Calculated properties

At the DFT-r2SCAN level, PdBa3Sb2 in Pnma shows a magnetic moment of 0.00 μB/atom.
According to DFT-r2SCAN, Co3LuB2 in P6/mmm has a maximum on-site magnetic moment of 0.57 Bohr magnetons, a saturation magnetization of 0.05 T, an abs(P(E_F)) of 5 % and an energy advantage of parallel spin alignment over the best alternative arrangement of -8.8 meV per magnetic atom.
At the r2SCAN+U level, NiAsO3 in P1 shows a ΔE_f of -1.16 eV atom⁻¹.
According to DFT-r2SCAN, fct PtCo has an atomic volume of 13.3 Å^3/atom. When PtCo (P4/mmm) is measured, the volume is 13.34 Å³/atom (diffraction).
According to DFT-r2SCAN, strontium thiocyanate in C2/c has an incompressibility of 27 GPa.
At the DFT-r2SCAN level, Hf2Zr3In3 in P63/mcm (no spin) shows a theoretical density of 8.92 g/cm³, an atomization energy per atom of 4.91 eV atom⁻¹ and a DOS(E_F) of 0.974 per eV per atom.
At the DFT-r2SCAN level, Fe5ZrSi3 in P21/m shows a rigidity modulus of 92 GPa and an elastic modulus (E) of 233 GPa.
At the r2SCAN+rVV10 level, AlYTeO6 in P-31c shows a rigidity modulus of 87 GPa and an elastic modulus (E) of 223 GPa.
At the DFT-r2SCAN level, CoFe6 in R-3m shows a theoretical density of 8.10 g/cm³, an energy relative to competing phases of 8 meV per atom, an atomization energy per atom of 4.74 eV atom⁻¹ and a DOS(E_F) of 0.60 per eV per atom.
According to DFT-r2SCAN, a (011)-oriented surface of NiLaGe3 in Cmmm (nonmagnetic calculation) has a surface energy γ of 1.13 J m-2.
According to DFT-r2SCAN, OsV2C in P63/mmc has a theoretical density of 11.12 g/cm³, an energy relative to competing phases of 25 meV per atom, an atomization energy per atom of 6.74 eV atom⁻¹ and a DOS(E_F) of 0.55 per eV per atom.
According to DFT-r2SCAN, GdZnGa in P63/mmc has a ΔE_f of -0.61 eV atom⁻¹.